cubic magnesium vanadium nitride MgV₃N (Pm3̄m, no. 221) / r²SCAN+SOC / calculated bandgap 0.00 eV
orthorhombic yttrium scandium aluminum nitride Y₃Sc₂AlN₆ (Pmm2, no. 25) / r2SCAN / average volume per atom 12.6 Å^3/atom
tetragonal In₂SiSTe₂ (I4mm, no. 107) / PET-OMat-S (machine-learned potential) / heat of formation -0.18 eV/atom
Al6Te2Se3S (P3m1), +1% biaxial strain in the (0001) plane / rev-vdW-DF2 / effective mass of electrons 0.40 m0
Pd4Co5Ni (P-6m2) / r2SCAN (remark: doubtful: it includes the strain energy of another functional's geometry) / heat of formation 0.07 eV/atom
elpasolite InNaCs₂Cl₆ / PBEsol+SOC / calculated direct band gap 3.066 eV [experiment: optical gap 4.9 eV (powder, UV-vis absorption)]
W3SiC (Cmcm) / r2SCAN (remark: doubtful: it includes the strain energy of another functional's geometry) / heat of formation 0.02 eV/atom
rhombohedral Ge₂SiC (R3m, no. 160) / OFR2 / heat of formation 0.40 eV/atom
cubic TiIr intermetallic (Pm3̄m, no. 221) / PBEsol / average volume per atom 14.7 Å^3/atom [experiment: TiIr (P4/mmm): volume 14.74 Å³/atom (diffraction)]
trigonal CuBaSeO₆ (P312, no. 149), on the lattice of BaCuTeO6 / revTPSS / near-Fermi-level density of states (DOS, window half-width ≈ 0.2 eV) 0.553 states/eV per atom
monoclinic Co₄PdFe intermetallic (Cm, no. 8) / HSE06 (remark: doubtful: it includes the strain energy of another functional's geometry) / heat of formation -0.10 eV/atom
rhombohedral lutetium bismuth oxide LuBiO₂ (R3̄m, no. 166), -0.75% uniaxial strain along [0001] / r2SCAN / average volume per atom 17.6 Å^3/atom
cubic beryllium oxide BeO (Fm3̄m, no. 225) / optPBE-vdW / compression modulus 239 GPa [experiment: BeO (P63mc): bulk modulus 228 GPa]
tetragonal Al₅As₄Sb (I4̄, no. 82), +0.75% uniaxial strain along [001] / HSE06 / a-axis length 9.103 angstrom / cell parameter along the c axis 5.817 angstrom / theoretical density 3.833 g/cc / average nearest-neighbor distance 2.481 angstrom / shortest As–neighbor distance in the first coordination shell 2.462 angstrom / largest As–ligand distance in the first coordination shell 2.475 angstrom
rhombohedral manganese nickel molybdenum oxide Mn₂NiMoO₆ (R3, no. 146), at 8 GPa / SOGGA11 / near-Fermi-level density of states (DOS, window half-width ≈ 0.2 eV) 0.551 states/eV per atom / electron spin polarization in an energy window around EF -36.36 % / largest local spin magnetic moment μ_spin 3.846 μB
K2NiF4-type Ca₂GeO₄ (I4/mmm, no. 139), +0.5% uniaxial strain along [110] / LC-ωPBE / calculated bandgap 10.64 eV
tetragonal In₃Sb₂As (I4̄m2, no. 119) / PBEsol / lowest optical phonon frequency at Γ (imaginary shown as negative) 36.21 cm^-1
orthorhombic W₃Mo₄ intermetallic (Fmm2, no. 42) / r2SCAN / average volume per atom 15.8 Å^3/atom
GeSnS2Te2 (P-3m1) / r2SCAN / near-Fermi-level density of states (DOS, window half-width ≈ 0.2 eV) 0.336 states/eV per atom
tetragonal PtSn₂ intermetallic (I4/mcm, no. 140) / PBEsol / average volume per atom 20.7 Å^3/atom [experiment: PtSn2 (Fm-3m): volume 22.19 Å³/atom (diffraction)]
V4PbSiN2 (P2/m) / PBEsol / average volume per atom 12.4 Å^3/atom
orthorhombic GaAl₂PAs₂ (Imm2, no. 44), +2.25% shear strain between [100] and [001] / PBEsol (remark: without LO-TO splitting) / ω_max(Γ) 424 cm^-1
cubic ZnAg intermetallic (Fd3̄m, no. 227) / r2SCAN / near-Fermi-level density of states (DOS, window half-width ≈ 0.2 eV) 0.262 states/eV per atom
triclinic CdAg₂Br₂I₂ (P1, no. 1) / PBEsol / average volume per atom 33.2 Å^3/atom
orthorhombic iron thallium boride Fe₃Tl₂B₂ (Cmmm, no. 65) / SCAN+rVV10 / magnetic moment 0.84 Bohr magnetons per atom
orthorhombic zinc cadmium telluride Zn₂CdTe₃ (Cmc2₁, no. 36) / Stillinger-Weber (force field) / G_VRH 20.18 GPa / modulus of elasticity (Hill average) 53.19 GPa / Poisson's ratio (Voigt–Reuss–Hill average) 0.318 / polycrystalline P-wave velocity 3.626 km/s / speed of sound (shear waves, polycrystal) 1.874 km/s / Debye temperature from elastic constants 200.7 K
tetragonal iron cobalt germanide FeCo₅Ge₂ (I4/mmm, no. 139) / WC / magnetic moment 1.06 Bohr magnetons per atom
CI4 (Fdd2) / HSE06+D3 / average volume per atom 42.3 Å^3/atom
orthorhombic CuPtNi₂Al₂ intermetallic (Amm2, no. 38), +1.6% uniaxial strain along [001] / PBEsol / near-Fermi-level density of states (DOS, window half-width ≈ 0.2 eV) 0.438 states/eV per atom / energy difference ΔE with respect to the unstrained lattice 1.405 meV atom⁻¹ / uniaxial stress (tension positive) 2.274 GPa
tetragonal TiGeO₄ (I4̄, no. 82), +1.5% biaxial strain in the (001) plane, other dimensions held / r2SCAN (remark: doubtful) / reciprocal of the direction-averaged inverse hole effective mass 3.211 m0
cubic titanium manganese iridium germanide TiMnIrGe (F4̄3m, no. 216) / vdW-DF3-opt1 / lowest optical phonon frequency at Γ (imaginary shown as negative) 197.7 cm^-1
ZnWS4 (P2/c) / r2SCAN / average volume per atom 21.5 Å^3/atom